Task: estimate the r2SCAN+D4 result for triclinic C10H6Br2N2O4 (P-1).
Answer: average volume per atom 12.2 Å^3/atom

Q: What does TM give for orthorhombic Nb5Mo intermetallic (Cmmm)?
A: The average volume per atom is 17.4 Å^3/atom.

Q: What does PET-MAD-S 1.6 (machine-learned potential) give for rhombohedral indium(III) fluoride (InF3) (R-3c)?
A: The average volume per atom is 14.5 Å^3/atom.
Measurements on InF3 (R-3c) find a volume of 15.19 Å³/atom (diffraction).

Task: estimate the PBEsol result for orthorhombic Ag2Cu4Pt intermetallic (Imm2).
Answer: average volume per atom 13.5 Å^3/atom

Q: What does PBEsol give for rhombohedral scandium iron vanadium oxide (Sc2FeVO6) (R3) (-0.8% (0001) biaxial strain) (remark: doubtful)?
A: The average volume per atom is 10.5 Å^3/atom.

Q: What does PET-OMat-S (machine-learned potential) give for orthorhombic Ca4Ni4AlCd intermetallic (Pmmm)?
A: The average volume per atom is 20.4 Å^3/atom.

Q: What does PET-OMAD-S (machine-learned potential) give for beta-magnesium molybdate (-0.75% (001) biaxial strain)?
A: The average volume per atom is 13.3 Å^3/atom.
Experiment gives unstrained MgMoO4 (C2/m) a volume of 13.23 Å³/atom (293 K, diffraction).

Task: estimate the HSE06 result for tetragonal potassium strontium phosphide (KSrP) (P4/nmm).
Answer: average volume per atom 36.0 Å^3/atom

Q: What does PET-OMAD-S (machine-learned potential) give for orthorhombic mercury cadmium zinc selenide (HgCdZnSe3) (Imm2)?
A: The average volume per atom is 26.3 Å^3/atom.

Task: estimate the PET-OMat-S (machine-learned potential) result for trigonal titanium molybdenum tantalum carbide (TiMoTaC3) (P3m1) (at 16 GPa).
Answer: average volume per atom 10.1 Å^3/atom

Q: What does r²SCAN give for cubic Ta7Ir intermetallic (Pm-3)?
A: The average volume per atom is 17.7 Å^3/atom.

Task: estimate the PET-MAD-S 1.6 (machine-learned potential) result for tetragonal Y2ZnIn intermetallic (P4/mmm).
Answer: average volume per atom 24.6 Å^3/atom

Task: estimate the PBEsol result for Pb4BiSbBr2 (Cmmm).
Answer: average volume per atom 32.4 Å^3/atom

Task: estimate the PET-OMat-S (machine-learned potential) result for AlB2-type PuB2 (P6/mmm) (+1% uniaxial strain along [0001]) (remark: not the ground state).
Answer: average volume per atom 11.4 Å^3/atom
Experimentally, unstrained PuB2 (P6/mmm) has a volume of 11.57 Å³/atom (diffraction).

Task: estimate the MACE-MPA-0 (machine-learned potential) result for ScMnCu2 (P4/mmm) (remark: doubtful: it relaxed to a cell whose proportions differ from the given one's by over 8%).
Answer: average volume per atom 14.8 Å^3/atom

Task: estimate the PET-OMat-S (machine-learned potential) result for tetragonal strontium magnesium rhodium silicide (SrMg2Rh4Si4) (I-42m) (at 5 GPa).
Answer: average volume per atom 17.3 Å^3/atom

Task: estimate the PBEsol result for trigonal silver aluminium selenide (AgAlSe2) (P3m1).
Answer: average volume per atom 20.9 Å^3/atom
Measurements on AgAlSe2 (I-42d) find a volume of 23.83 Å³/atom (diffraction).

Q: What does r²SCAN give for monoclinic lutetium aluminum niobium oxide (Lu2AlNbO7) (Cm)?
A: The average volume per atom is 14.2 Å^3/atom.

Task: estimate the GFN1-xTB (tight binding) result for tetragonal NbW7 intermetallic (P4/mmm).
Answer: average volume per atom 16.7 Å^3/atom

Task: estimate the PBEsol result for trigonal magnesium niobium oxide (Mg3Nb6O11) (P-3m1).
Answer: average volume per atom 11.7 Å^3/atom
Measurements on it find a volume of 11.80 Å³/atom (diffraction).

Task: estimate the r²SCAN result for tetragonal SrLaCu2Sn12 intermetallic (I4/mmm).
Answer: average volume per atom 27.8 Å^3/atom

Task: estimate the PET-MAD-S 1.6+D3(BJ) (machine-learned potential) result for tetragonal RbBaTeF (P4/nmm).
Answer: average volume per atom 31.8 Å^3/atom

Q: What does WC give for rhombohedral sodium lithium tungsten fluoride (NaLi2WF6) (R-3) (remark: doubtful: a missing or small moment may come from starting with too little spin, or none)?
A: The average volume per atom is 12.2 Å^3/atom.

Q: What does r²SCAN give for rhombohedral Sn3CuPd2 intermetallic (R-3c)?
A: The average volume per atom is 19.7 Å^3/atom.

Task: estimate the PET-MAD-S 1.6 (machine-learned potential) result for tetragonal BeTl2GeTe4 (I-42m) (I-42m-ordered, unlike-pair fraction 100%).
Answer: average volume per atom 30.5 Å^3/atom

Q: What does optPBE-vdW give for SrMnIrAs2 (F222) (+1.6% uniaxial strain along [001])?
A: The average volume per atom is 20.5 Å^3/atom.

Q: What does vdW-DF-C09 give for cubic LiNbIrAl intermetallic (F-43m)?
A: The average volume per atom is 14.4 Å^3/atom.

Q: What does r²SCAN give for cubic barium vanadium sulfide (BaVS3) (Pm-3m) (at 2 GPa) (remark: doubtful)?
A: The average volume per atom is 20.9 Å^3/atom.
In experiments on BaVS3 (P63/mmc) at ambient pressure, the volume is 21.97 Å³/atom (diffraction).

Q: What does PBEsol give for cubic ordered Zr0.5Ti0.5Ta6W (Fm-3) (+1% [110] uniaxial strain)?
A: The average volume per atom is 17.9 Å^3/atom.

Q: What does SevenNet-l3i5 (machine-learned potential) give for Sc2FeAl4Si2 (I4/mmm)?
A: The average volume per atom is 16.7 Å^3/atom.

Task: estimate the HSE06 result for orthorhombic bismuth molybdenum nitride (BiMoN3) (Ama2) (+2% [100] uniaxial strain).
Answer: average volume per atom 15.5 Å^3/atom

Task: estimate the MACE-MPA-0+D3(BJ) (machine-learned potential) result for orthorhombic vanadium monotelluride (VTe) (Cmcm) (+2% (001) biaxial strain).
Answer: average volume per atom 20.7 Å^3/atom
In the lab, unstrained VTe (P63/mmc) shows a volume of 20.61 Å³/atom (diffraction).